Task: estimate the MACE-MPA-0 (machine-learned potential) result for SnGe$_4$Si in Imm2, #44 (P = 1.5 GPa).
Answer: volume 24.0 Å³ per atom

Task: estimate the MACE-MPA-0 (machine-learned potential) result for Na$_2$HOCl in P2$_1$/m, #11.
Answer: volume 15.9 Å³ per atom

Task: estimate the HSE result for SrCaAu2Zn2 in P-3m1.
Answer: volume 24.1 Å³ per atom

Q: What does r²SCAN give for ScHf4Ti in Amm2 (-1.2% biaxial strain in the (100) plane)?
A: The volume is 21.4 Å³ per atom.

Task: estimate the GGA-PBEsol result for MoAl4 in I4/m.
Answer: volume 15.1 Å³ per atom

Q: What does PET-MAD-S 1.6+D3(BJ) (machine-learned potential) give for PS in C2/c (at 2 GPa)?
A: The volume is 20.9 Å³ per atom.
Measurements on PS (C2/c) at ambient pressure find a volume of 23.57 Å³/atom (diffraction).

Q: What does r²SCAN give for Ca$_3$GeO in Imma, #74?
A: The volume is 20.9 Å³ per atom.
Experiment gives Ca3GeO (Pm-3m) a volume of 21.14 Å³/atom (diffraction).

Task: estimate the AM05 result for ZrZn2Si in P4/mmm.
Answer: volume 15.4 Å³ per atom

Q: What does CHGNet 0.3.0 (machine-learned potential) give for intermetallic Ba$_2$SrLa$_3$Ca$_6$ in I4mm, #107 ((110) biaxial strain, ε = +3%)?
A: The volume is 46.2 Å³ per atom.

Q: What does r²SCAN+rVV10 give for Al$_4$As$_3$Sb in Pmm2, #25?
A: The volume is 24.2 Å³ per atom.

Task: estimate the r²SCAN result for intermetallic ZrVSn in P4/nmm, #129.
Answer: volume 19.5 Å³ per atom

Q: What does GGA-PBEsol give for BaSrBiAsO$_6$ in R3, #146?
A: The volume is 14.0 Å³ per atom.

Task: estimate the r²SCAN result for barium calcium arsenide (BaCaAs$_2$) in P$\bar{6}$m2, #187 (-1% uniaxial strain parallel to [1$\bar{1}$00]).
Answer: volume 31.4 Å³ per atom

Task: estimate the HSE result for Ge$_4$C in R3m, #160.
Answer: volume 18.4 Å³ per atom

Task: estimate the vdW-DF2 result for 2H-AuAlO2 in P63/mmc.
Answer: volume 12.4 Å³ per atom

Task: estimate the r²SCAN result for intermetallic PtAu$_2$Hg in Cmm2, #35.
Answer: volume 17.7 Å³ per atom

Q: What does HSE give for double perovskite Ba$_2$ScNbO$_6$?
A: The volume is 13.9 Å³ per atom.

Task: estimate the HSE result for cesium indium sulfide (CsInS$_2$) in I$\bar{4}$m2, #119.
Answer: volume 29.7 Å³ per atom

Q: What does HSE give for intermetallic PtZn$_3$ in Pmm2, #25?
A: The volume is 14.4 Å³ per atom.

Task: estimate the r²SCAN+D4 result for BiSeO in I4/mmm, #139.
Answer: volume 20.4 Å³ per atom

Q: What does Vashishta (force field) give for SiC (silicon carbide) in P3m1, #156 (+1.5% uniaxial strain parallel to [11$\bar{2}$0])?
A: The volume is 10.4 Å³ per atom.
In the lab, unstrained SiC (24-layer polytype, R3m) shows a volume of 10.37 Å³/atom (diffraction).

Q: What does LDA give for Cs2SnCl3I in I4mm?
A: The volume is 37.2 Å³ per atom.

Q: What does GGA-PBEsol give for Ga2NAs in P3m1 (+1% biaxial strain in the (0001) plane)?
A: The volume is 16.9 Å³ per atom.

Q: What does MACE-MPA-0 (machine-learned potential) give for potassium yttrium niobium oxide (KY$_2$NbO$_6$) in R3, #146?
A: The volume is 15.2 Å³ per atom.

Task: estimate the HSE result for CaAlGeH in P3m1, #156.
Answer: volume 17.8 Å³ per atom

Task: estimate the r²SCAN+SOC result for Y2IrSi in Amm2 (+1% uniaxial strain along [001]).
Answer: volume 22.1 Å³ per atom

Q: What does GFN1-xTB (tight binding) give for 1T-platinum disulfide?
A: The volume is 16.0 Å³ per atom.
Experimentally, PtS2 (P-3m1) has a volume of 18.26 Å³/atom (diffraction).

Task: estimate the BLYP result for Cu$_2$CdSiSe$_2$Te$_2$ in Fmm2, #42.
Answer: volume 28.4 Å³ per atom

Task: estimate the PET-OMat-S (machine-learned potential) result for intermetallic NiCo$_2$Al$_3$ in P4/mmm, #123.
Answer: volume 11.8 Å³ per atom

Task: estimate the vdW-DF2 result for Ag2Al in Cmmm.
Answer: volume 18.8 Å³ per atom

Task: estimate the PBEsol+D3(BJ) result for CuAgHgSnS$_4$ in I$\bar{4}$, #82.
Answer: volume 21.7 Å³ per atom

Q: What does PET-OMAD-S (machine-learned potential) give for Hg2Zn2Se3S in C2?
A: The volume is 24.4 Å³ per atom.